1. NiAs-type manganese(II) selenide, +3% biaxial (0001) strain at constant perpendicular cell length: PBE calculated minimum direct band gap 0.624 eV [expt.: MnSe (F-43m): band gap 3.4 eV (film)]
2. GaAlPSb (space group R3m): r2SCAN (remark: doubtful: it includes the strain energy of another functional's geometry) E$_f$ -0.39 eV/atom
3. MgCd$_2$ZnTe$_4$ (space group Pm), 6 GPa: PBEsol directionally averaged hole effective mass (harmonic mean) 0.236 m0
4. Pt$_4$GeV (space group P-6m2), (0001)-plane biaxial strain: -1.2%: LDA mean density of states in a window of roughly ±0.2 eV centred on E$_F$ 0.996 states/eV per atom, spin polarisation of the electronic states near the Fermi level 29.93 %, maximum spin magnetic moment on a single atom 0.821 μB
5. AgPt$_3$ (space group Pm-3m), in the CuPt$_3$ lattice: WC mean density of states in a window of roughly ±0.2 eV centred on E$_F$ 0.819 states/eV per atom
6. CdHgSSe (space group R3m): MACE-MPA-0+D3(BJ) (machine-learned potential) volume per atom 27.5 A^3/atom
7. Ga$_4$N$_3$P (space group Imm2): HSE06@PBE calculated minimum direct band gap 1.046 eV
8. Co$_2$PdSi$_6$ (space group P-3m1): MACE-MPA-0 (machine-learned potential) bulk modulus B 175 GPa
9. titanium tribromide (TiBr$_3$), 2D slab: PBE E$_{vac}$ − E$_F$ 4.87 eV
10. RuNiAl$_2$ (space group P4/mmm), +1.6% biaxial (001) strain at constant perpendicular cell length: LAK mean density of states in a window of roughly ±0.2 eV centred on E$_F$ 0.319 states/eV per atom, Fermi velocity averaged over the Fermi surface 5.729 10⁵ m/s, strain energy per atom 8.493 meV atom⁻¹, average of the two in-plane principal stresses (tension taken as positive) 6.308 GPa
11. SnGeSiO$_6$ (space group P2): CHGNet 0.3.0 (machine-learned potential) volume per atom 17.8 A^3/atom
12. cubic Rb$_3$Bi, ε_[111] = -0.75%, uniaxial: PBE strain energy per atom 0.175 meV atom⁻¹, uniaxial stress (tension positive) -0.162 GPa
13. SnPtS2Te2 (space group P2/m), +0.75% biaxial strain in the (001) plane: PBEsol lattice strain perpendicular to the (001) planes -0.516 %
14. La$_2$HfGeO$_7$ (space group Cm), 5 GPa: PBE m$_e$* 0.72 m0
15. MnFeRh$_2$ (space group P4/mmm): PBEsol volume per atom 13.0 A^3/atom
16. Al$_2$Mo (space group Fm-3m): rSCAN (remark: doubtful) net magnetic moment μ 0.61 μB/atom
17. famatinite-type Cu$_3$AsSe$_4$, ε_[100] = -1.5%, uniaxial: r2SCAN calculated band-gap energy 0.00 eV [expt.: unstrained Cu3AsSe4 (I-42m): band gap 0.88 eV (298 K)]
18. InGaAlAs$_3$ (space group Imm2), (100)-plane biaxial strain: -1.5%: PET-OMAD-S (machine-learned potential) volume per atom 24.1 A^3/atom
19. WSeTe, 2D slab, +1% uniaxial strain along the shortest lattice vector, other dimensions fixed: HSE06@PBE ionization potential (IP) 4.95 eV
20. Sc$_3$In$_2$N$_5$ (space group R-3m), 2 GPa: PBEsol a-axis lattice constant 3.224 Å, c-axis lattice parameter 38.77 Å, ρ$_{calc}$ 6.204 g cm⁻³, average nearest-neighbor distance ⟨d$_{NN}$⟩ 2.248 Å, minimum first-shell coordination distance d$_{min}$ of Sc 2.228 Å, longest Sc bond length in the first coordination shell 2.259 Å
21. wurtzite SiGe, ε_[11-20] = +1.2%, uniaxial: PBEsol a-axis lattice constant 3.916 Å, c-axis lattice parameter 6.454 Å, ρ$_{calc}$ 3.874 g cm⁻³, average nearest-neighbor distance ⟨d$_{NN}$⟩ 2.402 Å, minimum first-shell coordination distance d$_{min}$ of Si 2.402 Å, longest Si bond length in the first coordination shell 2.419 Å
22. AuInSi (space group I4mm), in the CuInSi lattice: r²SCAN+rVV10 calculated band-gap energy 0.00 eV
23. Pb$_8$SeTe$_7$ (space group C2/m), ε_[010] = -1.6%, uniaxial: LDA volume per atom 31.2 A^3/atom
24. Pb2Zn3S4Se (space group R3m): HSE06 calculated band-gap energy 0.98 eV